Compound, Space group, System, Method, Result, observed
hafnium tantalum carbide (Hf2TaC3), I4/mmm, (110)-oriented surface, DFT (r2SCAN), WF 3.50 eV, -
L10 MnGa, P4/mmm, -, OFR2, "largest site-resolved magnetic moment 2.59 μB; magnetisation μ0M 1.14 T; absolute spin polarisation at the Fermi level 24 %; lowest energy among non-FM spin configurations, referenced to FM 53 meV per magnetic atom", "MnGa (L1_0, P4/mmm): saturation magnetisation = 0.78 T"
barium platinum oxide (BaPt2O4), P-1, spin-paired calculation, DFT (r2SCAN), atomic volume 14.4 Å^3/atom, -
TaAlB4, P6/mmm, -, DFT (r2SCAN), calculated density 7.89 g/cm3; decomposition energy (negative if stable) 46 meV per atom; cohesive energy Ec 6.43 eV/atom; D(EF) 0.12 per eV per atom, -
RbTaTeO6, P4122, -, hybrid DFT (HSE06), atomic volume 15.1 Å^3/atom, -
hexagonal tantalum disilicide, -, -, r²SCAN+rVV10, magnetic moment 0.00 Bohr magnetons per atom, -
barium copper silicide (BaCu2Si2), I4/mmm, -, DFT (r2SCAN), magnetic moment 0.00 Bohr magnetons per atom, -
Ba-La-Pt compound Ba2La3Pt3, P6_3/mcm, -, r²SCAN+rVV10, atomic volume 29.4 Å^3/atom, -
RbNd2PTe2, P-3m1, -, r²SCAN+rVV10, shear modulus 27 GPa; Young modulus 66 GPa, -
3C-silicon carbide, F-43m, -, r²SCAN+rVV10, atomic volume 10.3 Å^3/atom, volume = 10.35 Å³/atom (diffraction)
manganese titanium nitride (Mn3Ti2N5), I4/mmm, neutral missing nitrogen atom, DFT (r2SCAN), change in net spin moment caused by a single vacancy 0.26 μB, -
Mn-Fe-Ga-Al compound Mn2FeGa2Al, Cmmm, -, DFT (r2SCAN), shear modulus 71 GPa; Young modulus 176 GPa, -
Sc5Hf5C2N8, R-3m, -, DFT (r2SCAN), decomposition energy (negative if stable) 10 meV per atom; cohesive energy Ec 7.22 eV/atom, -
Mg3Co2F12, P-421m, (001) surface, DFT (r2SCAN), adsorption energy of CO calculated with this run's functional -0.24 eV; CO bond distance in the adsorbed state 1.122 angstrom, -
anti-K2NiF4-type Sr4Sb2O, -, -, r²SCAN+rVV10, shear modulus 32 GPa; Young modulus 78 GPa, -
Th-Zr compound ThZr2, P6/mmm, -, DFT (r2SCAN), magnetic moment 0.00 Bohr magnetons per atom, -